Compound & Symmetry & System & Method & Remark & Result & experimental value \\
\hline
NiZnNI & R3m, no. 160 & - & SevenNet-0 (machine-learned potential) & - & formation energy 0.31 eV per atom & - \\
NiAs-type beryllium telluride & P6$_{3}$/mmc, no. 194 & - & GFN1-xTB (tight binding) & - & energy relative to the zinc blende structure 828.4 meV/atom & - \\
CuZnO$_{2}$ & P$\bar{4}$m2, no. 115 & under biaxial strain of +3% in the (001) plane & PBEsol+D3(BJ) & - & density of states within about 0.2 eV of the Fermi level 0.599 states/eV per atom & - \\
LiMnF$_{3}$ & R$\bar{3}$, no. 148 & under biaxial strain of -0.5% in the (11$\bar{2}$0) plane & DFT-PBEsol & - & largest spin moment on one atom 4.077 μB; energy relative to the unstrained cell 0.171 meV/atom; mean in-plane stress, positive in tension -0.451 GPa & - \\
CuBiO$_{2}$ & Immm, no. 71 & under biaxial strain of -2.25% in the (010) plane & DFT-r2SCAN & - & hole mass (harmonic mean over directions) 1.353 m_e; energy relative to the unstrained cell 10.97 meV/atom; mean in-plane stress, positive in tension -4.589 GPa & - \\
V$_{2}$WTi$_{2}$C$_{5}$ & R$\bar{3}$m, no. 166 & - & rev-vdW-DF2 & - & density of states within about 0.2 eV of the Fermi level 0.357 states/eV per atom & - \\
InGaNSb & R3m & - & PET-OMat-S (machine-learned potential) & - & shear modulus (Hill average) 21.14 GPa; Young's modulus (Hill average) 56.69 GPa; elastic constant C11 89.20 GPa; elastic constant C12 50.08 GPa; elastic constant C13 36.44 GPa; elastic constant C33 110.8 GPa & - \\
MgYLuO$_{4}$ & I4mm, no. 107 & - & MS2 & - & calculated band gap 3.48 eV & - \\
LaBi3 & Pm-3m & - & MACE-MPA-0 (machine-learned potential) & - & formation energy -0.57 eV per atom & - \\
Mg$_{2}$HgSeTe$_{2}$ & I$\bar{4}$m2, no. 119 & - & PET-OMAD-S (machine-learned potential) & - & shear modulus (Hill average) 10.70 GPa; Young's modulus (Hill average) 29.42 GPa; elastic constant C11 58.06 GPa; elastic constant C12 27.38 GPa; elastic constant C13 35.45 GPa; elastic constant C33 42.35 GPa & - \\
Sn2PtSSe5 & - & sheet, +4.5% biaxial strain in its plane & PBE0@PBE & doubtful & electron affinity 4.45 eV & - \\
rhombohedral barium titanium oxide & R3m, no. 160 & +1.6% (10$\bar{1}$0) biaxial strain, out-of-plane dimension fixed & DFT-PBE & without LO-TO splitting & highest zone-center phonon 560 cm⁻¹ & unstrained BaTiO3 (R3m): highest zone-centre phonon 522 cm⁻¹ (single crystal, Raman scattering) \\
hafnium zirconate (HfZrO$_{4}$) & Pmmn, no. 59 & under biaxial strain of +1% in the (001) plane & PET-OMAD-S+D3(BJ) (machine-learned potential) & - & energy relative to the unstrained cell 3.775 meV/atom; mean in-plane stress, positive in tension 5.527 GPa & - \\
SnSi$_{5}$C$_{6}$ & P3m1, no. 156 & under biaxial strain of -2.4% in the (0001) plane & DFT-PBEsol & - & volume 10.8 Å³ per atom & - \\
RhCo & Pm$\bar{3}$m, no. 221 & - & DFT (LDA) & not the ground state & formation energy 0.26 eV per atom & - \\
CdCo$_{2}$B$_{2}$O$_{7}$ & R3c, no. 161 & - & DFT-r2SCAN & - & largest spin moment on one atom 2.960 μB & - \\
TaNbO$_{5}$ & Pm, no. 6 & under biaxial strain of -1% in the (001) plane & DFT-PBEsol & - & lattice constant a 3.802 Å; lattice constant b 3.816 Å; lattice constant c 6.823 Å; density 6.179 g/cm³; mean distance to the nearest neighbour 1.906 Å; shortest distance from O to its first shell of neighbours 1.867 Å & - \\
PbNbAsO$_{6}$ & P312, no. 149 & - & DFT-PBE & - & elastic Debye temperature 348.5 K & - \\
BiSbSeTe2 & R3m & - & PBE+D3(BJ) & - & lowest optical phonon at the zone centre (negative if imaginary) 44.58 cm⁻¹ & - \\
Mo$_{4}$S$_{3}$Te$_{5}$ & Pm, no. 6 & under biaxial strain of +3% in the (001) plane & PET-OMAD-S+D3(BJ) (machine-learned potential) & - & volume 21.6 Å³ per atom & - \\
HfSiC$_{2}$ & P6$_{3}$mc, no. 186 & - & PBE0@PBE & - & calculated smallest direct gap 2.465 eV & - \\
Y$_{2}$MnFeO$_{6}$ & P$\bar{6}$m2, no. 187 & at 8 GPa & DFT-r2SCAN & not the ground state & largest spin moment on one atom 3.632 μB & - \\
AlB$_{4}$As$_{5}$ & R3m, no. 160 & - & DFT-PBE & doubtful: it includes the strain energy of another functional's geometry & formation energy 0.04 eV per atom & - \\
RhCu & Pm-3m & - & DFT-PBE & - & energy relative to the Pmma structure 41.52 meV/atom; Poisson's ratio (Hill average) 0.384 & - \\
metallic rhodium (Rh) & - & - & DFT-r2SCAN & - & density of states at the Fermi level 1.206 states/eV per atom; mean Fermi velocity 6.496 10⁵ m/s; shear modulus (Hill average) 164.1 GPa; Young's modulus (Hill average) 412.5 GPa; elastic constant C11 447.5 GPa; elastic constant C12 200.5 GPa & shear modulus 150 GPa (fcc, 293 K), Young's modulus 370 GPa, C11 413 GPa (single crystal), C12 194 GPa (single crystal) \\
O3-NaRhO$_{2}$ & - & under biaxial strain of +1.5% in the (0001) plane & DFT-PBEsol & without LO-TO splitting & highest zone-center phonon 501 cm⁻¹ & - \\
K$_{2}$TeBrF$_{6}$ & Fm$\bar{3}$m, no. 225 & at 4 GPa & DFT-r2SCAN & - & density of states within about 0.2 eV of the Fermi level 0.315 states/eV per atom & - \\
MoAg & P$\bar{6}$m2, no. 187 & - & DFT (LDA) & - & volume 15.5 Å³ per atom & - \\
MoSi2-type TaNi$_{2}$ & - & under biaxial strain of +2.25% in the (100) plane & DFT-PBE & - & lattice constant c 8.069 Å; density 12.29 g/cm³; mean distance to the nearest neighbour 2.608 Å; shortest distance from Ta to its first shell of neighbours 2.608 Å; longest distance from Ta to its first shell of neighbours 2.694 Å; strain normal to the (100) plane -3.068 % & unstrained TaNi2 (I4/mmm): a = 3.154, c = 7.905 Å (diffraction) \\
Ge$_{2}$TeSe & Pmc2$_{1}$, no. 26 & - & rVV10 & - & longest distance from Ge to its first shell of neighbours 2.847 Å & - \\
Al2PAs & R-3m & - & DFT-PBE & - & density of states within about 0.2 eV of the Fermi level 0.327 states/eV per atom; mean Fermi velocity 7.067 10⁵ m/s & - \\
ZrHf2Si2Ge & Cmmm & at 15 GPa & DFT-r2SCAN & - & volume 16.2 Å³ per atom & - \\